First-principles data

formula; space group; system; theory; result; measured
CH3SiNO; Pnma; under biaxial strain of +1% in the (001) plane; HSE06+D3; "unit-cell parameter a 8.017 Å; lattice parameter b 6.646 Å; unit-cell parameter c 6.967 Å; mass density 1.308 g/cm^3; average distance from each atom to its closest neighbor 1.348 Å; minimum distance from N to its nearest neighbors 1.192 Å"; CH3SiNO (Pnma): a = 7.96, b = 6.52, c = 7.1 Å (single crystal, 138 K, single-crystal X-ray diffraction, on the paper's own axes)
TiVWCo9; R3m; -2.4% biaxial strain in the (11-20) plane; r²SCAN; "unit-cell parameter a 4.937 Å; unit-cell parameter c 17.79 Å; mass density 10.57 g/cm^3; average distance from each atom to its closest neighbor 2.403 Å; minimum distance from W to its nearest neighbors 2.460 Å; distance from tungsten to the furthest atom in its first coordination sphere 2.549 Å"; -